{"compound": "monoclinic TaMo5", "space_group": "P2/m, monoclinic", "system": "under uniaxial strain of +2% in the [100] direction", "method": "r2SCAN", "longest distance from Ta to its first shell of neighbours [Å]": 2.792, "mean transverse strain [%]": -0.614}
{"compound": "BaPdO3", "space_group": "P63mc", "system": "-2.4% uniaxial strain along [11-20]", "method": "PBEsol", "remark": "without LO-TO splitting", "highest zone-center phonon [cm⁻¹]": 603}
{"compound": "trigonal Ca2Au2AsBi", "space_group": "P3m1, trigonal", "method": "PBEsol", "formation energy [eV per atom]": -0.75}
{"compound": "rhombohedral Cd2Ga2O5", "space_group": "R3m, rhombohedral", "method": "MACE-MPA-0+D3(BJ) (machine-learned potential)", "formation energy [eV per atom]": -1.56}
{"compound": "trigonal Ta2HfSi3C6", "space_group": "P3m1, trigonal", "method": "PBEsol", "bulk modulus [GPa]": 199}
{"compound": "orthorhombic Sn4SiGe5", "space_group": "Imm2, orthorhombic", "system": "ε_biax = -2% in the (010) plane", "method": "HSE06", "density of states within about 0.2 eV of the Fermi level [states/eV per atom]": 0.025, "energy relative to the unstrained cell [meV/atom]": 9.342, "mean in-plane stress, positive in tension [GPa]": -2.759}
{"compound": "Rh2B", "space_group": "Pnnm", "method": "r2SCAN+SOC", "density of states within about 0.2 eV of the Fermi level [states/eV per atom]": 0.788}
{"compound": "orthorhombic Ce2Zn2Al4SiGe", "space_group": "Amm2, orthorhombic", "method": "HSE06", "remark": "doubtful", "formation energy [eV per atom]": -0.61}
{"compound": "rhombohedral ScTl2InCl6", "space_group": "R3, rhombohedral", "system": "under uniaxial strain of -1.5% in the [1-100] direction", "method": "PBEsol", "calculated smallest direct gap [eV]": 2.624}
{"compound": "monoclinic HfTiSe2Te2", "space_group": "Pm, monoclinic", "method": "r2SCAN+D3(BJ)", "lowest optical phonon at the zone centre (negative if imaginary) [cm⁻¹]": 75.23}
{"compound": "SrPdSn2Si", "space_group": "I4mm", "method": "HSE06", "density of states within about 0.2 eV of the Fermi level [states/eV per atom]": 0.230, "shear modulus (Hill average) [GPa]": 32.11, "Young's modulus (Hill average) [GPa]": 83.90, "elastic constant C11 [GPa]": 103.3, "elastic constant C12 [GPa]": 53.64, "elastic constant C13 [GPa]": 56.97}
{"compound": "TiPtNiZn", "space_group": "I-4m2", "system": "-2.25% uniaxial strain along [100]", "method": "HSE06", "volume [Å³ per atom]": 13.5}
{"compound": "orthorhombic MgZnO2", "space_group": "Pmmn, orthorhombic", "system": "P = 4 GPa", "method": "M11", "calculated band gap [eV]": 10.95, "experiment": "MgZnO2 (alloy, P63mc): band gap = 4.5 eV (film)"}
{"compound": "orthorhombic B2NP", "space_group": "Pmn21, orthorhombic", "system": "under uniaxial strain of -1.5% in the [010] direction", "method": "PBEsol", "volume [Å³ per atom]": 8.5}
{"compound": "tetragonal Au2PdZn", "space_group": "P4/mmm, tetragonal", "method": "r2SCAN", "remark": "doubtful", "mean Fermi velocity [10⁵ m/s]": 9.007}
{"compound": "Ga5P3AsSb", "space_group": "R3m", "method": "r2SCAN", "calculated smallest direct gap [eV]": 0.173}
{"compound": "rhombohedral NbW3S8", "space_group": "R-3m, rhombohedral", "method": "SevenNet-0 (machine-learned potential)", "remark": "doubtful: it includes the strain energy of another functional's geometry", "energy of mixing from NbS2 and WS2 in the R-3m structure [meV/atom]": 5.782}
{"compound": "monoclinic Na2Cu2TiTe4", "space_group": "C2/m, monoclinic", "method": "LDA", "remark": "doubtful: it includes the strain energy of another functional's geometry", "formation energy [eV per atom]": -0.53}
{"compound": "trigonal W3MoS3Se5", "space_group": "P3m1, trigonal", "method": "GFN1-xTB (tight binding)", "remark": "doubtful: it relaxed to a cell whose proportions differ from the given one's by over 8%", "lowest optical phonon at the zone centre (negative if imaginary) [cm⁻¹]": 15.38}
{"compound": "trigonal Co5Pd", "space_group": "P-3m1, trigonal", "system": "P = 10 GPa", "method": "LAK", "magnetic moment [μB per atom]": 1.61}
{"compound": "orthorhombic Cd4HgSe2Te3", "space_group": "Imm2, orthorhombic", "method": "PBEsol", "lowest optical phonon at the zone centre (negative if imaginary) [cm⁻¹]": 21.36}
{"compound": "LuCN2F", "space_group": "Cmcm", "method": "LDA", "bulk modulus [GPa]": 114}
{"compound": "trigonal HfTi2Ga3", "space_group": "P-3m1, trigonal", "method": "AM05", "density of states within about 0.2 eV of the Fermi level [states/eV per atom]": 0.944}
{"compound": "VCr3B2", "space_group": "Fmm2", "method": "PET-OMat-S (machine-learned potential)", "remark": "doubtful: the cell and its end members may not have kept one structure", "energy of mixing from Cr2B and V2B in the I4/mcm structure [meV/atom]": -7.991}